Sr3Ta5O15 in P4/mbm, double counting: following, bands: pbesol, kelvin: 600 by PBEsol+DMFT at 600 K with no U on the anions, paramagnetic → DMFT gap in the paramagnetic phase 0.0 eV, mass renormalisation factor within DMFT 1.06, Sommerfeld constant per formula unit calculated within DMFT 6.4 mJ/(mol K²), maximum persistent local magnetic moment along one axis in the paramagnetic state (DMFT) 0.07 μB, max. local √⟨m_z²⟩ (DMFT) 1.43 μB
GePdTi in Pnma, no. 62 by r2SCAN+DMFT at 600 K with a fixed double counting, paramagnetic → DMFT gap in the paramagnetic phase 0.0 eV, instantaneous on-site magnetic moment m_inst (DMFT) 1.589 μB, long-time local moment from DMFT 0.09 μB
Pr5Fe2B6 in R-3m by r2SCAN+DMFT at 600 K with a fixed double counting, paramagnetic (remark: 4f levels left out; 4f moments left out) → DMFT gap in the paramagnetic phase 0.0 eV, mass renormalisation factor within DMFT 1.21, instantaneous on-site magnetic moment m_inst (DMFT) 1.8 μB, long-time local moment from DMFT 0.38 μB
C₄NbZr₃ in Pm3̄m, no. 221 by PBEsol+DMFT at 600 K with a fixed double counting, paramagnetic → DMFT gap in the paramagnetic phase 0.0 eV, mass renormalisation factor within DMFT 1.00, Sommerfeld constant per formula unit calculated within DMFT 4.6 mJ/(mol K²), instantaneous on-site magnetic moment m_inst (DMFT) 1.648 μB, long-time local moment from DMFT 0.00 μB
Ni₂O₁₅V₈ in C2/c, no. 15, double counting: fixed, kelvin: 600 by r2SCAN+DMFT at 600 K with a fixed double counting, paramagnetic → DMFT gap in the paramagnetic phase 0.0 eV, maximum persistent local magnetic moment along one axis in the paramagnetic state (DMFT) 1.69 μB, max. local √⟨m_z²⟩ (DMFT) 1.97 μB
Ba3CrN3 in P63/m, u: 7.0, double counting: following, bands: r2scan, kelvin: 600 by r2SCAN+DMFT at 600 K with U = 7 eV, paramagnetic → DMFT gap in the paramagnetic phase 0.0 eV, mass renormalisation factor within DMFT 1.02, Sommerfeld constant per formula unit calculated within DMFT 3.6 mJ/(mol K²), maximum persistent local magnetic moment along one axis in the paramagnetic state (DMFT) 0.00 μB, max. local √⟨m_z²⟩ (DMFT) 1.612 μB
orthorhombic CoTe2 in Pnnm, j: 0.4, double counting: fixed, bands: r2scan, kelvin: 600 by r2SCAN+DMFT at 600 K with J = 0.4 eV and a fixed double counting, paramagnetic → DMFT gap in the paramagnetic phase 0.0 eV, maximum persistent local magnetic moment along one axis in the paramagnetic state (DMFT) 0.35 μB, max. local √⟨m_z²⟩ (DMFT) 1.30 μB; vs expt.: CoTe2 (Pnnm): band gap = 0 eV (a metal, no gap)
Al₇Co₂Fe₂ in R3̄m, no. 166, u: 5.6, double counting: fixed, bands: pbesol, kelvin: 600 by PBEsol+DMFT at 600 K with U = 5.6 eV and a fixed double counting, paramagnetic → DMFT gap in the paramagnetic phase 0.0 eV, mass renormalisation factor within DMFT 2.01, Sommerfeld constant per formula unit calculated within DMFT 37.9 mJ/(mol K²), maximum persistent local magnetic moment along one axis in the paramagnetic state (DMFT) 1.00 μB, max. local √⟨m_z²⟩ (DMFT) 1.88 μB
Mn₄RuW₅ in P4/mmm, no. 123, double counting: fixed, bands: r2scan, kelvin: 600 by r2SCAN+DMFT at 600 K with a fixed double counting, paramagnetic → DMFT gap in the paramagnetic phase 0.0 eV, mass renormalisation factor within DMFT 1.34, Sommerfeld constant per formula unit calculated within DMFT 37.4 mJ/(mol K²), maximum persistent local magnetic moment along one axis in the paramagnetic state (DMFT) 0.50 μB, max. local √⟨m_z²⟩ (DMFT) 1.92 μB
Er₂Ir₃Ru in P6₃/mmc, no. 194 by PBEsol+DMFT at 600 K with a fixed double counting, paramagnetic (remark: 4f levels left out; 4f moments left out) → DMFT gap in the paramagnetic phase 0.0 eV, mass renormalisation factor within DMFT 1.04, Sommerfeld constant per formula unit calculated within DMFT 12.1 mJ/(mol K²), instantaneous on-site magnetic moment m_inst (DMFT) 1.543 μB, long-time local moment from DMFT 0.11 μB
Ni₃PdSi₄ in P2₁/m, no. 11 by PBEsol+DMFT at 600 K with a fixed double counting, paramagnetic → DMFT gap in the paramagnetic phase 0.0 eV, mass renormalisation factor within DMFT 1.11, Sommerfeld constant per formula unit calculated within DMFT 5.7 mJ/(mol K²), max. local √⟨m_z²⟩ (DMFT) 0.97 μB, maximum persistent local magnetic moment along one axis in the paramagnetic state (DMFT) 0.04 μB
Co₄Fe in I4/m, no. 87 by PBEsol+DMFT at 600 K with a fixed double counting, paramagnetic → DMFT gap in the paramagnetic phase 0.0 eV, max. local √⟨m_z²⟩ (DMFT) 2.61 μB, maximum persistent local magnetic moment along one axis in the paramagnetic state (DMFT) 2.27 μB
CoTi2S4 in C2/m, double counting: following, bands: r2scan, kelvin: 600 by r2SCAN+DMFT at 600 K, paramagnetic → DMFT gap in the paramagnetic phase 0.0 eV, maximum persistent local magnetic moment along one axis in the paramagnetic state (DMFT) 1.45 μB, max. local √⟨m_z²⟩ (DMFT) 1.727 μB
Co₆GaMn₅ in Cmmm, no. 65 by PBEsol+DMFT at 600 K with a fixed double counting, paramagnetic → DMFT gap in the paramagnetic phase 0.0 eV, max. local √⟨m_z²⟩ (DMFT) 3.50 μB, long-time local moment from DMFT 3.28 μB
Th2Mn2Co15 in R-3m, double counting: fixed, bands: r2scan, kelvin: 300 by r2SCAN+DMFT at 300 K with a fixed double counting, paramagnetic → DMFT gap in the paramagnetic phase 0.0 eV, maximum persistent local magnetic moment along one axis in the paramagnetic state (DMFT) 3.02 μB, max. local √⟨m_z²⟩ (DMFT) 3.34 μB
Gd2CoAl4Sn2 in I4/mmm by r2SCAN+DMFT at 600 K with a fixed double counting, paramagnetic → DMFT gap in the paramagnetic phase 0.0 eV, mass renormalisation factor within DMFT 1.00, Sommerfeld constant per formula unit calculated within DMFT 4.3 mJ/(mol K²), max. local √⟨m_z²⟩ (DMFT) 1.29 μB, maximum persistent local magnetic moment along one axis in the paramagnetic state (DMFT) 0.00 μB